DFT results

compound  symmetry  case  method  remark  result  expt.
NaBiSe2  Fd-3m  -  rev-vdW-DF2  doubtful: it includes the strain energy of another functional's geometry  energy relative to the R-3m ordering 1.153 meV/atom  -
Y₂Sc₂Al₃N₇  R-3m, No. 166  (0001) biaxial strain, ε_∥ = +3.6%, ε_⊥ = 0  DFT (PBE)  -  average nearest-neighbor distance 2.260 Å; minimum first-shell distance around Sc 2.294 Å; longest Sc bond length in the first coordination shell 2.305 Å  -
Ga5P2As2Sb  R3m  -  GFN1-xTB (tight binding)  -  V/N 24.3 Å³/atom  -
Sr2ZrSnO6  P4/mmm  -  DFT (PBEsol)  -  enthalpy of formation -2.84 eV per atom  -
ordered SnS₀.₂₅Se₀.₇₅  Cm, No. 8  -  rVV10  doubtful: the k-mesh, or the interpolation on it, may be too coarse  V/N 27.8 Å³/atom  -
Li₂AuTl  F-43m, No. 216  -  DFT (PBEsol)  -  V/N 17.4 Å³/atom  volume 17.56 Å³/atom (diffraction)
cubic VFeSb  -  lattice fixed to that of NbFeSb  DFT (PBEsol)  -  lowest optical phonon frequency at Γ (imaginary shown as negative) 184.6 cm^-1  -
w-InN  -  under 3 GPa pressure  HSE06 hybrid DFT  -  calculated smallest direct gap 0.819 eV  InN (P63mc) at ambient pressure: band gap 0.7 eV (photoluminescence)
SnC₂O₆  C2, No. 5  [001]–[010] shear strain: +0.75%  DFT (PBEsol)  -  average nearest-neighbor distance 1.446 Å; minimum first-shell distance around O 1.363 Å; longest O bond length in the first coordination shell 1.435 Å  -
HfZr₂TiO₈  C222, No. 21  under biaxial strain of -3% in the (001) plane  GW (G0W0 from PBE)  -  calculated electronic band gap 4.65 eV  -
PbCaHf₂O₆  I-42m, No. 121  -  MACE-MPA-0 (machine-learned potential)  -  lowest optical phonon frequency at Γ (imaginary shown as negative) -121.3 cm^-1  -
C40 TaSi₂  P6₂22, No. 180  -  DFT (PBEsol)  -  enthalpy of formation -0.58 eV per atom  formation enthalpy -28.466 kcal/mol (298 K)